Computed values

[PBE] PaO2 (space group Fm-3m, cubic): net magnetic moment μ = 0.00 μB/atom
[HSE06] Cs2TeS3 (space group Pnma, orthorhombic): theoretical smallest direct gap = 3.34 eV
[r2SCAN] CeMgSn (space group Pnma): cell volume per atom = 27.7 Å^3/atom
[r2SCAN] Pt2SmB2C (space group P4/mmm, tetragonal), interstitial H (H(i)) (remark: 4f moments left out): H–host binding energy for a single guest atom = -0.48 eV, volume occupied by a single inserted H atom = 2.8 Å^3, H-induced change in net cell magnetic moment (one atom added) = 0.00 μ_B
[r2SCAN+rVV10] Pd3YSe4 (space group Pm-3n, cubic): net magnetic moment μ = 0.00 μB/atom
[r2SCAN] Cu2ZrSi2 (space group I4/mmm, tetragonal): enthalpy of formation = -0.50 eV per atom
[r2SCAN+rVV10] YbAuBi (space group F-43m): enthalpy of formation = -0.80 eV per atom
[r2SCAN] ZnSr2Ge2OS6 (space group P-42_1m, tetragonal): cell volume per atom = 23.1 Å^3/atom; vs lab value: volume 22.92 Å³/atom (293 K, diffraction)